Simulation summary

Q: What does r²SCAN give for trigonal ordered Cs0.5Li1.5S (P-3m1) (biaxial ε∥ = +1%, (0001) plane)?
A: The hole mass (harmonic mean over directions) is 2.658 m_e.

Task: estimate the CHGNet 0.3.0 (machine-learned potential) result for hcp palladium (P6_3/mmc).
Answer: lowest optical phonon at the zone centre (negative if imaginary) 69.40 cm⁻¹

Task: estimate the GGA-PBE result for rhombohedral PbZnSe2 (R-3m).
Answer: density 7.356 g/cm³, mean distance to the nearest neighbour 2.822 Å, lattice constant a 4.067 Å, lattice constant c 20.35 Å and mean distance from the Se site to its 6 nearest neighbours 2.906 Å

Task: estimate the HSE06@PBE result for orthorhombic Al4PAs2Sb (Pmm2) (uniaxial strain ε = +1.6% along [100]).
Answer: computed band gap 1.38 eV

Q: What does r2SCAN+rVV10 give for tetragonal platinum dibismuthide (I4/mmm) (biaxial ε∥ = +2%, (001) plane)?
A: The volume is 25.3 Å³/atom.
Measurements on unstrained PtBi2 (Pa-3) find a volume of 25.08 Å³/atom (diffraction).

Q: What does PBE+D3(BJ) give for orthorhombic AlBN2 (Imm2) (uniaxial strain ε = +1.6% along [010])?
A: The energy relative to the unstrained cell is 0.259 meV/atom and the uniaxial stress, positive in tension is 0.533 GPa.

Task: estimate the r2SCAN+rVV10 result for cubic MoFe2Al (Fm-3m).
Answer: volume 12.2 Å³/atom

Task: estimate the PBE+U result for orthorhombic NdGd3V4O16 (C222).
Answer: formation energy -3.17 eV/atom

Q: What does MACE-MPA-0 (machine-learned potential) give for rhombohedral Sc2InGaO6 (R3) (biaxial ε∥ = +0.5%, (0001) plane)?
A: The energy relative to the unstrained cell is 0.612 meV/atom and the mean in-plane stress, positive in tension is 1.652 GPa.

Task: estimate the GGA-PBEsol result for orthorhombic rhodium ditelluride (Pnnm) (uniaxial strain ε = -0.5% along [010]).
Answer: lattice constant a 5.410 Å, lattice constant b 6.369 Å, lattice constant c 4.074 Å, density 8.472 g/cm³, mean distance to the nearest neighbour 2.635 Å and shortest distance from Te to its first shell of neighbours 2.635 Å
When unstrained RhTe2 (pyrite, Pa-3) is measured, the density is 8.84 g/cm³ (polycrystal).

Task: estimate the GGA-PBE result for a freestanding sheet of ordered Hf0.5Zr0.5S2 (uniaxial strain of +1% in the sheet plane, transverse to the shortest primitive vector).
Answer: ionization energy 6.44 eV

Q: What does r²SCAN give for zinc-blende Si0.5Ge0.5 (biaxial ε∥ = -0.75%, (001) plane)?
A: The energy relative to the unstrained cell is 1.344 meV/atom and the mean in-plane stress, positive in tension is -1.265 GPa.

Q: What does r²SCAN give for rock-salt InN (Fm-3m) (at 3 GPa)?
A: The shear modulus (Hill average) is 115.8 GPa, the Young's modulus (Hill average) is 291.3 GPa and the enthalpy relative to the wurtzite structure is 114.3 meV/atom.

Q: What does GGA-PBEsol give for a sheet of Hf2TiSnS8 (+1.5% uniaxial strain in its plane, at right angles to a shortest lattice vector)?
A: The transverse strain in the plane is -0.259 %.

Task: estimate the SevenNet-0 (machine-learned potential) result for In2Al2As3P (R3m).
Answer: formation energy -0.37 eV/atom

Q: What does GGA-PBE give for orthorhombic Cd4Zn3S7 (Imm2)?
A: The density is 4.411 g/cm³, the mean distance to the nearest neighbour is 2.441 Å, the lattice constant a is 4.029 Å, the lattice constant b is 28.61 Å, the lattice constant c is 5.685 Å and the mean distance from the S site to its 4 nearest neighbours is 2.481 Å.